GaSnAs2 (#166), under an applied pressure of 7.5 GPa
functional: PBE
average volume per atom: 20.0 Å³/atom

MnSnTa2O8 (#12), magnetic moments reversed on every other (110) plane
functional: PBEsol
average volume per atom: 14.4 Å³/atom

TaW2Mo (#12), ordered C2/m structure with 44% unlike-atom pairs
functional: PBEsol
average volume per atom: 16.0 Å³/atom

Cu2AsBr (#156)
functional: PBEsol
average volume per atom: 19.7 Å³/atom

SrCaTiZrO6 (#216)
functional: PBE
average volume per atom: 13.1 Å³/atom

Hf2Ti3Mo3N8 (#6), under an applied pressure of 15 GPa
functional: SevenNet-l3i5 (machine-learned potential)
average volume per atom: 10.0 Å³/atom

GaAl3N4 (P-43m), at 4 GPa
functional: PBEsol+D3
average volume per atom: 10.4 Å³/atom

Li2TaNbN4 (C2/m)
functional: LDA
average volume per atom: 10.0 Å³/atom

cubic lithium niobate
functional: revPBE
average volume per atom: 12.5 Å³/atom
experiment: LiNbO3 (R3c): volume = 10.62 Å³/atom (diffraction)

FeF3 (Pm-3m), +1.6% biaxial strain in the (001) plane
functional: PET-OMat-S (machine-learned potential)
average volume per atom: 15.3 Å³/atom
experiment: unstrained FeF3 (R-3c): volume = 12.98 Å³/atom (diffraction)

Si2GeO6 (#21), +1.2% (100) biaxial strain
functional: SevenNet-l3i5 (machine-learned potential)
average volume per atom: 15.1 Å³/atom

Sc2InGaS6 (P-6m2)
functional: MACE-MPA-0 (machine-learned potential)
average volume per atom: 22.3 Å³/atom